Simulation summary

| Formula | Symmetry | System | Theory | Remark | Volume [A^3/atom] | experiment |
|---|---|---|---|---|---|---|
| β-Ge₃N₄ | - | (0001)-plane biaxial strain: +1% | GGA-PBE | - | 13.1 | - |
| monoclinic H₁₂CrN₄Cl₂I | C2/m, monoclinic | - | PET-OMat-S (machine-learned potential) | - | 14.0 | - |
| rhombohedral Fe₂Co₃Pt₃ | R-3m, rhombohedral | - | GGA-PBEsol | - | 12.7 | - |
| trigonal In₂Al₄NSb₅ | P3m1, trigonal | - | DFT-LDA | - | 26.8 | - |
| orthorhombic Ti₃Mo₃Ga₄ | Amm2, orthorhombic | - | GGA-PBE | - | 15.9 | - |
| trigonal B₂AsSb | P3m1, trigonal | (0001)-plane biaxial strain: -2.4% | PW91 | - | 15.8 | - |
| RbC8 | P6/mmm | - | DFT-LDA | - | 12.9 | - |
| tetragonal Zn₃Cu₂O₄Cl₂ | I4/mmm, tetragonal | - | rev-vdW-DF2 | - | 12.2 | - |
| tetragonal TeMoO₆ | P4/mmm, tetragonal | at 20 GPa | PET-OMat-S (machine-learned potential) | - | 12.7 | - |
| PbSi7C8 | P3m1 | - | GGA-PBE | - | 11.4 | - |
| orthorhombic BaSrZr₂O₆ | Amm2, orthorhombic | (010)-plane biaxial strain: -1.5% | GGA-PBE | - | 14.6 | - |
| hexagonal Mg₂MoN₂Cl | P-6m2, hexagonal | - | GGA-PBEsol | - | 13.0 | - |
| orthorhombic Te₂MoO₉ | Cmmm, orthorhombic | - | GGA-PBEsol | doubtful | 14.7 | - |
| cubic Ta | Im-3m, cubic | - | AM05 | - | 17.6 | volume = 18.06 Å³/atom (diffraction) |
| Mo3WS8 | Imm2 | +0.5% uniaxial strain along [100] | PBE+D3(BJ) | - | 17.4 | - |
| T-La₂CuO₄ | I4/mmm, tetragonal | - | PET-MAD-S 1.6 (machine-learned potential) | - | 13.3 | La2CuO4 (Cmce): volume = 13.58 Å³/atom (diffraction) |